[GGA-PBEsol] LaPt5 [P6/mmm]: enthalpy of formation = -0.72 eV/atom
[GGA-PBEsol] CuPt-ordered GaP0.5As0.5 [R3m]: average volume per atom = 21.8 Å3/atom
[GGA-PBEsol] rock-salt PbTe [Fm-3m]: average volume per atom = 33.4 Å3/atom; vs experiment: volume = 33.90 Å³/atom (diffraction)
[GGA-PBE] Ni3BAs [Cmcm]: calculated band gap on the k-point mesh, which may exceed the true gap (0 if below 0.1 eV) = 0.00 eV